Simulation summary

Al4NP3 (R3m, no. 160) was studied in PET-MAD-S 1.6 (machine-learned potential), where its elastic constant C44 equals 50.06 GPa, its Poisson's ratio (Hill average) equals 0.275, its Vickers hardness (empirical estimate) equals 7.690 GPa, its longitudinal speed of sound in a polycrystal equals 8.106 km/s, its transverse speed of sound in a polycrystal equals 4.513 km/s and its elastic Debye temperature equals 572.6 K.

Within r²SCAN, hexagonal B2Nb (+2% uniaxial strain along [11-20]) is found to have a density of states within about 0.2 eV of the Fermi level of 0.327 states/eV per atom, a mean Fermi velocity of 8.362 10⁵ m/s, a Drude plasma energy (mean over directions) of 8.399 eV, a resistivity times mean free path, ρλ (mean over directions) of 6.352 10⁻¹⁶ Ω m², an energy relative to the unstrained cell of 5.892 meV/atom and a uniaxial stress, positive in tension of 10.07 GPa.

Within r²SCAN, Ga2AlN3 (I-4m2) (on the lattice of In2AlN3) is found to have a mean electron mass of 0.13 electron masses.

Within GGA-PBE, wurtzite AlN is found to have a volume of 10.6 Å³ per atom. Experimentally, it has a volume of 10.43 Å³/atom (diffraction).

zinc-blende AsGa (+1.5% shear strain between [110] and [001]) was studied in GGA-PBEsol, where its hole mass (harmonic mean over directions) equals 0.059 m_e, its energy relative to the unstrained cell equals 0.846 meV/atom and its shear stress equals 0.797 GPa. Experimentally, unstrained AsGa (zinc blende, F-43m) has a hole mass of 0.5 m_e.

Within GGA-PBEsol, Li2AuGa intermetallic (F-43m, no. 216) is found to have a lattice constant a of 6.139 Å, a density of 8.055 g/cm³ and a mean distance to the nearest neighbour of 2.658 Å. Experimentally, it has a = 6.188 Å (diffraction).

Within GGA-PBEsol, B2 ZrRu (Pm-3m) (-3% biaxial strain in the (001) plane) is found to have a volume of 16.3 Å³ per atom. In experiments on unstrained ZrRu (Pm-3m), the volume is 17.16 Å³/atom (diffraction).

Within GGA-PBE, NiCuAl2 (P4/mmm) is found to have an energy of formation of -0.43 eV per atom.

Within GGA-PBEsol, L10 AgPd (P4/mmm) is found to have a volume of 15.5 Å³ per atom.

MoNSiW (Pmm2, no. 25) was studied in GGA-PBE, where its density of states within about 0.2 eV of the Fermi level equals 0.405 states/eV per atom and its mean Fermi velocity equals 3.751 10⁵ m/s.

CaCd2P2 (calcium cadmium phosphide) (P-3m1, no. 164) was studied in HSE06@PBE, where its calculated band gap equals 1.69 eV. In experiments on CaCd2P2 (P-3m1), the band gap is 1.58 eV (powder, photoluminescence).

Within PET-OMAD-S (machine-learned potential), Ba3Sr (Fm-3m) is found to have a volume of 56.2 Å³ per atom.